compound; symmetry; system; method; remark; volume [Å^3/atom]; observed
HgCdPb2Se4; No. 156; -; r2SCAN; -; 33.8; -
Hg3AuSr4; No. 25; -; PBEsol; doubtful: it relaxed to a cell whose proportions differ from the given one's by over 8%; 31.2; -
Sn13C; I-4m2; -; r2SCAN; -; 32.2; -
Sn5S2SeTe2; No. 166; at 2 gigapascals; PBEsol; -; 26.1; -
Sn3ZrSe8; No. 164; -; r²SCAN+D3(BJ); -; 26.2; -
BiAgRb2F6; No. 225; -; PET-MAD-S 1.6 (machine-learned potential); -; 19.8; -
RuMo2Nb3; No. 65; -; PBEsol; -; 16.0; -
Zn3Cu2PdSc2Hf; No. 38; under biaxial strain of +1.5% in the (001) plane; PET-OMat-S (machine-learned potential); -; 16.9; -
GaCr6Ge; No. 200; under biaxial strain of -1.2% in the (001) plane; PBEsol; -; 11.5; -
HfNb3O8; No. 47; +2% uniaxial strain parallel to [100]; PET-OMAD-S (machine-learned potential); -; 11.9; -
Pd3Fe; No. 123; -; PET-OMat-S (machine-learned potential); -; 14.7; -
GaNbO4; C2/m; -0.75% uniaxial strain along [100]; HSE06; -; 12.4; unstrained GaNbO4 (C2): volume 12.59 Å³/atom (diffraction)